Formula  Symmetry  expt.  Theory  E$_{f}$ [eV/atom]
NiIrZnGa  R3m  -  r²SCAN  -0.35
Li4Rh7As6  Im-3m  -  GGA-PBE  -0.60
GdCu$_{5}$  P6/mmm  -  GGA-PBE  -0.19
Hg$_{3}$TeI$_{4}$  R3c  -  r²SCAN  -0.27
Ba$_{4}$TiSi$_{3}$O$_{12}$  P1  -  HSE  -3.10
ScOF  Cmcm  -  r2SCAN+D4  -4.01
NdHg6As  P4/nmm  -  r²SCAN  -0.39
L12 ZrPt$_{3}$  Pm-3m  ZrPt3 (P63/mmc): formation enthalpy -552 kJ/mol, or -1.43 eV/atom (298 K)  GGA-PBE  -1.03
Tl$_{2}$CdSnS$_{4}$  I-42m  -  r2SCAN+rVV10  -0.58
NaLaTe$_{2}$  R-3m  -  GGA-PBE  -1.41
scheelite-type thorium germanate  -  -  r²SCAN  -3.01
Ta$_{2}$VO$_{6}$  P4$_{2}$/mnm  -  GGA-PBE  -2.63
ReTc$_{3}$  P6$_{3}$/mmc  -  r²SCAN  0.00
Sr$_{2}$Mn$_{2}$BiAs$_{3}$  Pmmn  -  r²SCAN  -0.89
K$_{2}$FeAuCl$_{6}$  P2$_{1}$/c  -  r2SCAN+rVV10  -1.44
TmZn$_{3}$  Pnma  -  r²SCAN  -0.41
VMo$_{3}$O$_{6}$  R3  -  r²SCAN  -2.01
ScNbN2  R3m  -  r²SCAN  -1.76
GdMn2H6  F-43m  -  r²SCAN  -0.35
AgCrF$_{6}$  P-1  -  r2SCAN+U  -2.16
KNi3BiS2  R-3m  -  r²SCAN  -0.34
2H-silver aluminate  -  -  r2SCAN+rVV10  -2.23
NaRuO$_{3}$  Cmcm  -  r²SCAN  -1.37
uranium arsenide  R-3m  UAs (Fm-3m): formation enthalpy -234.3 kJ/mol (298.15 K, National Bureau of Standards selected thermochemical value)  GGA-PBE  -0.73